DFT results

trigonal TiNbCN (P3m1) by PET-OMat-S (machine-learned potential) => volume 11.0 Å³/atom
chalcopyrite copper gallium telluride (I-42d) by LDA => volume 26.7 Å³/atom
cubic Sn3Y by PBEsol => volume 25.1 Å³/atom
B3 aluminum arsenide, 6 GPa by PBEsol => volume 21.3 Å³/atom; vs expt.: AlAs (F-43m) at ambient pressure: volume 22.67 Å³/atom (diffraction)